Li2MgSiS4 (Pmn21) was studied in phonons at Γ and the response to a field (r²SCAN+rVV10), where its static permittivity, as AMSET was given it equals 6.3 and its polar phonon's effective energy equals 54 meV. Within r²SCAN0, of the electrons alone, at long wavelengths, double perovskite Ba<sub>2</sub>ZnWO<sub>6</sub> is found to have a birefringence of 0.000 and a refractive index of 2.033. ceria (CeO<sub>2</sub>) (Fm-3m, #225) was studied in HSE06, where its magnetic moment equals 0.00 μB per atom. Within PBE0, Dy<sub>2</sub>SiO<sub>5</sub> (C2/c, #15) is found to have a density of 6.70 g/cm³ and an energy above competing phases of -36 meV/atom. In the lab, MoTe2 (P63/mmc) shows a size of the birefringence of 1.54 (roughly, negative, for light of 1,550 nm, by spectroscopic ellipsometry, on exfoliated multilayer flakes) and a refractive index of 4.84 (2H, at 1550 nm, in the basal plane, spectroscopic ellipsometry). MoTe2 (P63/mmc) was studied in an independent-particle absorption spectrum (r²SCAN, shifted to HSE06's gap), where its calculated height of the onset of absorption above the band gap equals 0.59 eV, its birefringence at 589 nm equals 0.484 and its refractive index at 589 nm equals 5.10. Within r²SCAN, with independent particles, Ba<sub>3</sub>Pd<sub>4</sub>Tl<sub>4</sub> (Immm, #71) is found to have a film's extinction coefficient k at 365 nm of 2.59 and a film's refractive index n at 365 nm of 1.73. Ce<sub>3</sub>Ga (Pm-3m, #221) was studied in r2SCAN, where its largest atomic moment equals 1.12 μB, its magnetisation equals 0.45 T, its size of the spin polarisation at Fermi level equals 57 % and its lead of parallel spins over the best other order equals 37 meV per magnetic atom. Within r²SCAN+rVV10, the Tl<sub>2</sub>PbZrSe<sub>4</sub> (100) surface (C2/c, #15) is found to have an ionization energy of 4.23 eV. Ba<sub>3</sub>Fe<sub>2</sub>O<sub>5</sub> (Immm, #71) was studied in r²SCAN+U, where its calculated band gap equals 1.03 eV. Within r2SCAN, the MgCr<sub>2</sub>O<sub>4</sub> (100) surface (Fd-3m, #227) is found to have a surface energy of 1.61 J/m². Within r2SCAN, TiMn (Pm-3m, #221) is found to have a formation energy of -0.12 eV per atom. Within r2SCAN, the GaPO<sub>4</sub> (100) surface (I-4, #82) is found to have an ionization energy of 8.87 eV.